Simulation summary

Calculations on rhombohedral F (R-3m) (at 2 GPa) with vdW-DF2 yield a me* of 1.25 m₀.
With HSE06, we obtain for Be2Hf (P6/mmm) (+0.75% uniaxial strain along [11-20]) a mean density of states in a window of roughly ±0.2 eV centred on EF of 0.385 states/eV per atom, a ⟨vF⟩ of 7.024 10⁵ m/s, an energy relative to the unstrained structure of 0.598 meV per atom and a uniaxial stress σ (positive in tension) of 1.855 GPa.
Calculations on trigonal S1 Ta1 Te3 Zr1 (P3m1) (under biaxial strain of +3% in the (0001) plane) with optB88-vdW yield a mean density of states in a window of roughly ±0.2 eV centred on EF of 0.726 states/eV per atom, an energy relative to the unstrained structure of 14.69 meV per atom and a mean in-plane stress (negative in compression) of 2.887 GPa.
With HSE06, we obtain for ThSi2-type YSi2 (I41/amd) a mean density of states in a window of roughly ±0.2 eV centred on EF of 0.343 states/eV per atom.
Calculations on Cu2TeBr6 (R-3) with MACE-MPA-0+D3(BJ) (machine-learned potential) yield an elastic constant C44 of 4.37 GPa and a polycrystalline Poisson's ratio ν (Hill average) of 0.305.
With HSE06, we obtain for Sr3Ca3HfO8 (C2/m) (-2% uniaxial strain along [001]) a first-shell Hf bond distance (max.) of 2.116 Å and a mean transverse normal strain of 0.459 %.
With CHGNet 0.3.0 (machine-learned potential), we obtain for tetragonal Nb3 Ni4 (I4/mmm) (under biaxial strain of +1.5% in the (110) plane) an energy relative to the unstrained structure of 4.324 meV per atom and a mean in-plane stress (negative in compression) of 3.126 GPa.
Calculations on orthorhombic C1 Cs1 N1 (Pmmn) with r²SCAN yield a G_VRH of 2.88 GPa, a Hill Young's modulus EH of 8.03 GPa, a polycrystalline Poisson's ratio ν (Hill average) of 0.393, a polycrystalline longitudinal elastic wave velocity vl of 2.416 km s⁻¹ and a speed of sound (shear waves, polycrystal) of 1.015 km s⁻¹.
With PBEsol, we obtain for Pt3CuNiAl3 (I4mm) a mean atomic volume of 14 Å^3/atom.
With SevenNet-l3i5 (machine-learned potential), we obtain for CrPt6Tl (P4/mmm) a bulk modulus of 220 GPa.
Calculations on monoclinic Co2 Ni3 Pd2 (Cm) with EAM (force field) yield a lowest zone-centre optic mode frequency (negative when imaginary) of 102.1 cm^-1.
With rigid-ion Morse (force field), we obtain for rhombohedral Al1 Cr2 O6 Sc1 (R3) a mean atomic volume of 10 Å^3/atom.
Calculations on tetragonal Pt2 Ta5 V1 (P-4m2) (FM spin arrangement) with LDA yield a calculated bandgap of 0.0 eV.
Calculations on orthorhombic Ag5 Cu1 La4 (Amm2) with PBEsol yield an E_form of -0.2 eV atom⁻¹.
With r²SCAN, we obtain for trigonal Al3 As2 B3 Sb4 (P3m1) a Debye characteristic temperature from elastic data of 369.4 K.
With HSE06+D3(BJ), we obtain for monoclinic Hf1 Nb2 S8 Ta1 (C2/m) ((100)-plane biaxial strain: +3%, cell clamped out of plane) a mean density of states in a window of roughly ±0.4 eV centred on EF of 0.328 states/eV per atom.
With r²SCAN, we obtain for rutile SnO2 (P42/mnm) (under biaxial strain of -1.5% in the (100) plane) a reciprocal of the direction-averaged inverse hole effective mass of 1.509 m₀, an energy relative to the unstrained structure of 5.232 meV per atom and a mean in-plane stress (negative in compression) of -4.297 GPa.
Calculations on trigonal K2 Mn1 O8 Sr1 V2 (P-3m1) with PET-OMat-S (machine-learned potential) yield a G_VRH of 27.54 GPa, a Hill Young's modulus EH of 71.93 GPa, an elastic constant C11 of 102.6 GPa, an elastic constant C12 of 51.84 GPa, an elastic constant C13 of 27.37 GPa and an elastic constant C33 of 137.8 GPa.
With SOGGA, we obtain for tetragonal Cu1 Fe1 Ir6 (P4/mmm) (uniaxial [110] strain of -1.2%) a calculated bandgap of 0.0 eV.
Calculations on monoclinic Hg6 S3 Se1 Te2 (Cm) with PBEsol yield a calculated bandgap of 0.0 eV.
In the lab, unstrained C10H10F6IN2P (C2/m) shows a volume of 12.43 Å³/atom (170 K, diffraction). With r2SCAN+D3(BJ), we obtain for C10H10F6IN2P (C2/m) (-0.5% biaxial strain in the (100) plane) a mean atomic volume of 12 Å^3/atom.
With r²SCAN, we obtain for tetragonal Dy1 Pt1 Sb1 (I-4m2) (at 3 GPa) a magnetization M of 0.0 Bohr magnetons per atom.
Calculations on NiAgB2F8 (P-3m1) with revTPSS yield a spin polarization near the Fermi level of -78.15 % and a largest atomic spin magnetic moment of 1.188 μB.
With SevenNet-l3i5 (machine-learned potential), we obtain for tetragonal Cr2 Hf1 Ru2 Ti2 Zr1 (P-4m2) a mean atomic volume of 16 Å^3/atom.